First-principles data

CuInSb (space group I4mm); LDA; formation energy 0.18 eV per atom
GeO$_2$ (space group C2/c); LDA (remark: doubtful: it includes the strain energy of another functional's geometry); formation energy -1.87 eV per atom [measured: GeO2 (phase not stated): formation enthalpy -580 kJ/mol (298 K)]
BSb$_2$Sc (space group Cm); MACE-MPA-0 (machine-learned potential); formation energy -0.19 eV per atom
LaLiO$_{12}$Sr$_2$Ti$_4$ (space group I4/mmm); AM05 (remark: doubtful: it includes the strain energy of another functional's geometry); formation energy -3.20 eV per atom
BiGe$_2$Sb$_3$Te$_8$ (space group C222); PBE+rVV10L (remark: doubtful: it includes the strain energy of another functional's geometry); formation energy -0.01 eV per atom
spinel Se$_4$Y$_2$Zn; MACE-MPA-0 (machine-learned potential); formation energy -1.52 eV per atom
B2 TiCu (space group Pm-3m); r2SCAN (remark: doubtful: it includes the strain energy of another functional's geometry); formation energy -0.10 eV per atom [measured: TiCu (P4/nmm): formation enthalpy -0.0995 eV/atom (powder, high-temperature calorimetry)]
PtSe$_4$Ta (space group P2/m); PET-OMAD-S (machine-learned potential) (remark: doubtful: it includes the strain energy of another functional's geometry); formation energy -0.48 eV per atom
O$_4$SiTi$_3$ (space group Imm2); PBEsol; formation energy -2.22 eV per atom
LaPd2Si (space group R-3m); PBE; formation energy -0.79 eV per atom
Ba$_2$O$_6$TiZr (space group Fm-3m); rSCAN (remark: doubtful: it includes the strain energy of another functional's geometry); formation energy -3.51 eV per atom
MgPb$_6$Se$_7$ (space group R-3m); r2SCAN (remark: doubtful: it includes the strain energy of another functional's geometry); formation energy -0.76 eV per atom
AlBN$_2$ (space group P3m1); rev-vdW-DF2; formation energy -0.64 eV per atom
Al$_3$Cd$_5$ (space group Amm2); PBEsol; formation energy 0.13 eV per atom
AsGa$_3$N$_2$ (space group P3m1); MACE-MPA-0 (machine-learned potential); formation energy -0.21 eV per atom
GeMgO$_2$ (space group P4/nmm); LDA; formation energy -1.79 eV per atom
InN$_6$Sc$_4$Y (space group C2/m); rSCAN (remark: doubtful: it includes the strain energy of another functional's geometry); formation energy -1.74 eV per atom
ZnReS4 (space group P2/m); PET-OMat-S (machine-learned potential); formation energy -0.24 eV per atom
tetragonal CsO$_4$Re (space group I4$_1$/amd); MACE-MPA-0+D3(BJ) (machine-learned potential); formation energy -2.06 eV per atom [measured: CsO4Re (Pnma): formation enthalpy -1076 kJ/mol (298 K)]
Bi$_2$O$_6$PbZr (space group R32); PBE (remark: doubtful: it includes the strain energy of another functional's geometry); formation energy -1.55 eV per atom
InGaAlAs3 (space group P3m1); PET-OMat-S (machine-learned potential); formation energy -0.32 eV per atom
STeW (space group P-6m2); optB88-vdW; formation energy -0.44 eV per atom
AlGaO$_3$ (space group Cm); PBEsol; formation energy -2.53 eV per atom
Au$_3$Sb (space group Pmm2); PBEsol; formation energy 0.07 eV per atom
HfSe$_8$Zr$_3$ (space group Pmmm); PBEsol (remark: doubtful: it includes the strain energy of another functional's geometry); formation energy -1.02 eV per atom
Li$_2$MgMnPd$_4$ (space group R-3m); PBEsol; formation energy -0.43 eV per atom
Mo$_2$S$_3$Se (space group P-3m1); PET-MAD-S 1.6+D3(BJ) (machine-learned potential); formation energy -0.98 eV per atom
Ge$_5$Ta$_3$ (space group Pmmm); PET-OMat-S (machine-learned potential); formation energy 0.00 eV per atom
Bi$_2$MgPb (space group P4/mmm); LDA; formation energy -0.04 eV per atom
Hg$_3$S$_2$Se (space group C2); PBE+D4; formation energy -0.19 eV per atom
Dy$_4$Ni$_6$RhSn$_6$ (space group Im-3m); PBE; formation energy -0.54 eV per atom
MgZnS2 (space group Cm); r2SCAN; formation energy -1.31 eV per atom